Computed values

rMS-RPBEl run on Cd1 Ga1 Mg1 Ti1 in Pmmm finished: mean atomic volume = 18.1 Å³/atom
EAM (force field) run on FeCo3Pd in P1, Cm order finished: mean atomic volume = 12.1 Å³/atom
HSE06+D3(BJ) run on C8H18N2O4 in C2/m, at 3 GPa finished: mean atomic volume = 7.1 Å³/atom [measured: C8H18N2O4 (C2/m) at ambient pressure: volume = 8.38 Å³/atom (298 K, diffraction)]
r2SCAN+D3(BJ) run on C16H22Br6F2N2Sn in P-1 (remark: doubtful: the cell isn't fully relaxed) finished: mean atomic volume = 12.3 Å³/atom [measured: volume = 12.91 Å³/atom (296 K, diffraction)]